cubic BiAuCa was studied in r2SCAN, where its width of the hyperbolic energy window equals 0.00 eV, its metric chroma (C*) equals 5, its L* value equals 75, its redness (a*) equals 2, its b* value equals -5 and its smallest principal value of ħω_p equals 1.73 eV.
Within r2SCAN, TaWRh2Si2 (P21/m) is found to have a ρ of 12.25 g cm⁻³, an energy above the convex hull of competing phases of 64 meV per atom, a crystal binding energy relative to isolated atoms of 6.69 eV per atom and an electronic density of states at the Fermi level N(EF) of 0.45 per eV per atom.
ScTeCl (P42/mmc, no. 131) was studied in r2SCAN+rVV10, where its frequency of the lowest-lying optical mode equals 53 cm^-1 and its highest zone-centre phonon wavenumber with the longitudinal-optical (LO) correction equals 315 cm^-1.
Tl3SbTe3 (R3m, no. 160) was studied in r2SCAN+rVV10, where its E_form equals -0.25 eV per atom.
Within r2SCAN, Ni6Ga2B (Fm-3m) is found to have a ρ of 8.64 g cm⁻³, an energy above the convex hull of competing phases of 20 meV per atom, a crystal binding energy relative to isolated atoms of 4.73 eV per atom and an electronic density of states at the Fermi level N(EF) of 0.53 per eV per atom.
Within r2SCAN, Ba4GeTe2 (I-42d, no. 122) is found to have an average sound velocity vm of 1.94 km s⁻¹, a maximum speed of sound in any direction of 3.38 km s⁻¹, a slowest speed of sound in any crystal direction of 1.47 km s⁻¹, an acoustic impedance Z (polycrystal) of 15.8 MRayl and a Cahill–Watson–Pohl κL,min at T = 300 K of 0.31 W m-1 K-1.
Within PBEsol, RhMgSrH6 (F-43m, no. 216) is found to have an Allen–Dynes logarithmic average frequency of 15.1 meV, a λL (clean limit) of 119 nm, an intrinsic coherence length ξ0 of 2 nm, a relative spread of the superconducting gap Δk across the Fermi surface of 10 % and a twice the first moment of the Eliashberg function α²F(ω) of 7628 meV².
potassium triniobate (Cmcm, no. 63) was studied in r2SCAN, where its ρ equals 4.08 g cm⁻³, its energy above the convex hull of competing phases equals 4 meV per atom and its crystal binding energy relative to isolated atoms equals 6.42 eV per atom.
When GaPt (P213) is measured, the formation enthalpy is -114.6 kJ/mol (298 K, direct synthesis calorimetry). Within LDA, B20 GaPt (compare: structure) is found to have a V_LDA of 14.39 Å3/atom and an E_f (LDA) of -0.665 eV per atom.
Within r2SCAN, Heusler AlPt2Sc is found to have a width of the hyperbolic energy window of 0.00 eV, a metric chroma (C*) of 33, a L* value of 78, a redness (a*) of 14, a b* value of 30 and a smallest principal value of ħω_p of 6.45 eV.
WCa2O5 (C2/c, no. 15) was studied in r2SCAN, where its clamped-ion dielectric permittivity ε(∞) equals 4.19, its lowest optical phonon frequency at Γ equals 44 cm^-1, its highest zone-centre phonon wavenumber with the longitudinal-optical (LO) correction equals 878 cm^-1 and its mean polar phonon frequency equals 111 cm^-1.
NaAuIn2 (Cmcm) was studied in r2SCAN, where its integrated solar absorptance A_sol of an optically flat surface equals 35 %, its Q_LSP (−ε′/ε″) at 633 nm equals 0.46, its optical reflectivity at a wavelength of 633 nm equals 64 % and its visible light transmission (VLT) at 10 nm film thickness equals 23 %.
Within r2SCAN+rVV10, SnTl2SeS (R3m, no. 160) is found to have a ρ of 7.46 g cm⁻³, a crystal binding energy relative to isolated atoms of 3.21 eV per atom and an electronic density of states at the Fermi level N(EF) of 0.024 per eV per atom.
When H2O (I41/amd) is measured, the volume is 6.20 Å³/atom (diffraction). Within r2SCAN+rVV10, H2O (I41/amd) is found to have a cell volume per atom of 6.1 Å3/atom.
HfK4Te4 (Pnma, no. 62) was studied in r2SCAN+rVV10, where its cell volume per atom equals 41.0 Å3/atom.
LiBa2AlS4 (P21/m) was studied in r2SCAN+rVV10, where its total magnetic moment per atom equals 0.00 Bohr magnetons per atom.
BeIrThSi2 (I4mm, no. 107) was studied in PBEsol, where its Allen–Dynes logarithmic average frequency equals 17.7 meV, its λL (clean limit) equals 54 nm, its intrinsic coherence length ξ0 equals 3182 nm and its twice the first moment of the Eliashberg function α²F(ω) equals 254 meV².
Within r2SCAN, cubic calcium hexafluorozirconate (Fm-3m, no. 225) is found to have a ρ of 2.62 g cm⁻³, an energy above the convex hull of competing phases of 33 meV per atom and a crystal binding energy relative to isolated atoms of 5.74 eV per atom.
In the lab, MoSe2 (P63/mmc) shows a formation enthalpy of -234.2 kJ/mol (powder, 298.15 K, fluorine-combustion calorimetry). Within r2SCAN+D4, 2H-molybdenum diselenide is found to have an E_form of -0.75 eV per atom.
PdCsTe2 (Cmce, no. 64) was studied in r2SCAN+rVV10, where its ρ equals 5.65 g cm⁻³, its energy above the convex hull of competing phases equals 36 meV per atom and its crystal binding energy relative to isolated atoms equals 3.29 eV per atom.
Within r2SCAN, ordered AgCd0.5Zn0.5 (Fm-3m, no. 225) is found to have a cell volume per atom of 17.2 Å3/atom.
Sn3Hg3Rb4F18 (C2/m, no. 12) was studied in r2SCAN+rVV10 with independent particles and HSE06's gap, at long wavelengths, where its IPA birefringence Δn(0) in the static limit equals 0.275 and its static refractive index in the independent-particle approximation equals 1.70.
Within r2SCAN with spin-orbit coupling, Pb2NaSbS4 (Cm, no. 8) is found to have a conduction-band-edge spin splitting calculated with r²SCAN of 145 meV, a proportion of spin along one axis at the top of the valence band (r2SCAN meta-GGA) of 76 %, a VB-edge spin splitting Δv from r2SCAN of 15 meV, a r2SCAN Rashba coefficient αR at the valence band maximum of 0.47 eV Å and a r2SCAN VBM valley splitting of 0.000 meV.
Within PBEsol, Reuss's bound at 300 K, ordered Zr0.5Ti0.5N (R-3m, no. 166) is found to have a PBEsol-calculated K_Reuss at 300 K of 265 GPa.
Within r2SCAN, InTlRh2 (Fm-3m, no. 225) is found to have a ρ of 12.79 g cm⁻³, an energy above the convex hull of competing phases of 68 meV per atom, a crystal binding energy relative to isolated atoms of 4.04 eV per atom and an electronic density of states at the Fermi level N(EF) of 0.74 per eV per atom.
AlZnRbP2 (P3m1, no. 156) (temperature: 300) was studied in Boltzmann equation in r2SCAN, where its Tr(κL)/3 at 300 K from DFT (r2SCAN) and the Boltzmann transport equation equals 5.41 W m-1 K-1 and its ratio of coherence conductivity κc to total lattice thermal conductivity κL at 300 K (BTE with the r2SCAN functional) equals 2 %.
Within r2SCAN+rVV10, perovskite potassium copper fluoride (I4/mcm, no. 140) is found to have an E_form of -2.43 eV per atom.
Within HSE06, Th2PON (P3m1, no. 156) is found to have a computed band gap Eg of 1.99 eV.
Within r2SCAN+rVV10, BaThTe4 (P21) is found to have a ρ of 7.24 g cm⁻³, an energy above the convex hull of competing phases of -17 meV per atom and a crystal binding energy relative to isolated atoms of 4.58 eV per atom.
Within r2SCAN+rVV10, InFeSe2 (C2/m, no. 12) is found to have a total magnetic moment per atom of 0.00 Bohr magnetons per atom.
Within r2SCAN, MoSiP (C2/m, no. 12) is found to have a ρ of 5.71 g cm⁻³, an energy above the convex hull of competing phases of 148 meV per atom, a crystal binding energy relative to isolated atoms of 4.92 eV per atom and an electronic density of states at the Fermi level N(EF) of 0.12 per eV per atom.
sodium lanthanum oxide (R-3m, no. 166) was studied in r2SCAN+rVV10, where its cell volume per atom equals 15.8 Å3/atom.